Calculated properties

[r²SCAN] Na2Ge4O9 (space group C2): energy of formation = -1.8 eV per atom
[r²SCAN] CaPb2UO6 (calcium lead uranium oxide) (space group P2_1/c, monoclinic): density = 8.32 g/cm³, energy above competing phases = 61 meV/atom, cohesive energy = 5.55 eV/atom
[rev-vdW-DF2] Sr4Ca2Se3Cl6 (space group P31m): energy of formation = -2.4 eV per atom
[r²SCAN] HgBa2O2Cl2 (space group Cmce, orthorhombic): density = 5.73 g/cm³, energy above competing phases = 84 meV/atom, cohesive energy = 4.08 eV/atom
[r²SCAN] KVO2(OH)2 (potassium dihydrogen vanadate) (space group Fdd2, orthorhombic): electron self-trapping energy = 1.40 eV, depth of the self-trapped electron's level = 3.49 eV, depth of the level of an electron self-trapped on V = 3.49 eV
[HSE06] spinel magnesium scandium selenide (space group Fd-3m, cubic): calculated least direct gap = 2.03 eV [lab value: band gap 2.3 eV (powder, optical absorption)]
[r²SCAN] Li2Ca3S4 (lithium calcium sulfide) (space group R-3m, rhombohedral): net moment = 0.0 μB per atom
[r²SCAN] Ca2Ni2Al intermetallic (space group C2/c, monoclinic): net moment = 0.0 μB per atom
[our DFT code (PBEsol)] Si: the Si(001) surface with 1 Cl, 1 Ge and 3 H added, structure 06756a: energy from the start = -3.35 eV
[VASP (PBEsol)] Sn-doped Ag Σ11(113) grain boundary: boundary energy = 0.247 J/m², work of separation = 1.86 J/m², segregation energy of the least bound solute = -0.012 eV, boundary expansion = 0.625 Å
[VASP (PBEsol)] niobium-doped MoSe2 with a dopant concentration of 10^19.3 cm⁻³, grown at 800 °C and anion share 0.75 (remark: in holes, at the solubility limit): log10 of the doping limit per cm³ = 20.97
[PBE] Ce3Ta2Si3 (space group P63/mcm): net moment = 0.1 μB per atom
[r²SCAN] scheelite-type samarium vanadate: density = 5.91 g/cm³, energy above competing phases = 21 meV/atom
[HSE06] Cs2TiS3 (space group Cmcm): calculated least direct gap = 2.23 eV
[HSE06+D3] Cu2Tl2GeS4 (space group Ccce, orthorhombic): net moment = 0.0 μB per atom
[PBE] Bi2GeTe4 (space group R-3m, rhombohedral), compare: mixture: volume in PBE = 34.08 Å³ per atom, formation energy in PBE = -0.190 eV per atom [lab value: volume 29.61 Å³/atom (diffraction), formation enthalpy -114 kJ/mol]